DFT results

AsBiF₁₂Li₂ (space group P1̄) by RPBE -> cell volume per atom 13.6 Å3/atom
sillimanite (Al₂O₅Si) by SevenNet-0 (machine-learned potential) -> cell volume per atom 10.7 Å3/atom; vs experiment: volume 10.37 Å³/atom (diffraction)
NaCl-type aluminum antimonide by DFT (PBEsol) -> cell volume per atom 23.1 Å3/atom; vs experiment: AlSb (F-43m): volume 28.86 Å³/atom (diffraction)
NbCoNi2Al2 (space group Amm2) by AM05 -> cell volume per atom 12.5 Å3/atom
Al4Se3S (space group P3m1) by MACE-MPA-0+D3(BJ) (machine-learned potential) -> cell volume per atom 23.7 Å3/atom
B₄CoFe₃ (space group Pm), uniaxial strain ε = -3.6% along [010] by SevenNet-l3i5 (machine-learned potential) -> cell volume per atom 7.9 Å3/atom
CdHg2Te3 (space group C2), +0.75% uniaxial strain along [100] by PET-OMAD-S (machine-learned potential) -> cell volume per atom 30.2 Å3/atom
wurtzite silicon carbide, uniaxial strain ε = +1% along [0001] by Vashishta (force field) -> cell volume per atom 10.2 Å3/atom; vs experiment: unstrained SiC (P63mc): volume 10.34 Å³/atom (diffraction)